alpha-LiIO3 / HSE06 hybrid DFT / V/N: 14 Å3/atom [lab value: volume = 13.44 Å³/atom (diffraction)]
Ag7PbP3S12 (P2_1/c, #14) / RPBE (remark: it relaxed far from the starting structure) / V/N: 25 Å3/atom [lab value: volume = 21.37 Å³/atom (293 K, diffraction)]
Mo2C (Pbcn) / OFR2 / V/N: 12 Å3/atom
C11b Hf2Cu / BEEF-vdW / heat of formation: -0.2 eV/atom
KY(TeO3)2 (Pnma, #62) / DFT (PBEsol) / theoretical direct band gap: 2.92 eV
hexagonal Pd2Si / PBE+D3 / longitudinal sound speed c_l: 5.38 km s⁻¹ / speed of sound (shear): 2.47 km s⁻¹ / T_Debye: 335 K [lab value: Debye temperature = 337 K (calorimetric, low-temperature specific heat)]
U3Si (I4/mcm, #140) / r2SCAN meta-GGA / V/N: 19 Å3/atom [lab value: volume = 19.77 Å³/atom (diffraction)]
HoPt2 (Fd-3m, #227) / vdW-DF2 / heat of formation: -1.1 eV/atom
AlV4S8 (F-43m) / r2SCANh / theoretical band gap E_g: 1.2 eV
spinel MnCr2S4 / optB88-vdW / unit cell dimension a: 10.038 angstrom [lab value: a = 10.129 Å (spinel)]
alpha-Bi2Se3 / OFR2, Reuss's bound, as under hydrostatic pressure / K_0: 26 GPa [lab value: bulk modulus = 32.9 GPa (powder, equation-of-state fit)]
211 MAX phase V2AlC / PBE0 (remark: without LO-TO splitting) / maximum zone-center phonon frequency (no LO-TO splitting): 721 1/cm